First-principles data

revPBE predicts that a two-dimensional structure of α-germanium monosulfide (3-layer stack) has a calculated minimum direct energy gap of 1.484 eV. When bulk GeS (Pnma) is measured, the smallest direct gap is 1.59 eV (single crystal, 295 K, photoreflectance).

DFT (LDA) predicts that the (100) surface of HfSnO4 [Cmmm] (13.6 Å film) has a calculated minimum direct energy gap of 1.516 eV.

PW91 gives a two-dimensional structure of SiSSe [P3m1] (1-layer slab) a calculated minimum direct energy gap of 1.423 eV.

DFT-PBEsol gives the (10-10) face of Hg<sub>3</sub>Cd<sub>3</sub>S<sub>3</sub>TeSe<sub>2</sub> [P31m] (film thickness 19.3 Å) a calculated minimum direct energy gap of 0.402 eV.

DFT-r2SCAN gives the (11-20) surface of HgZnSe2 [P3m1] (4.1 Å film) a calculated minimum direct energy gap of 2.317 eV.

HSE06@PBE gives the (100) face of Al<sub>4</sub>N<sub>3</sub>F<sub>3</sub> [C2] (film thickness 8.2 Å) a calculated minimum direct energy gap of 3.757 eV.

PBE0@PBE gives the (110) face of GeSiO<sub>4</sub> [I4<sub>1</sub>md] (film thickness 8.6 Å) a calculated minimum direct energy gap of 5.659 eV.

DFT-PBEsol gives In<sub>3</sub>Sc<sub>2</sub>YN<sub>6</sub> [C2/m] a calculated minimum direct energy gap of 0.404 eV.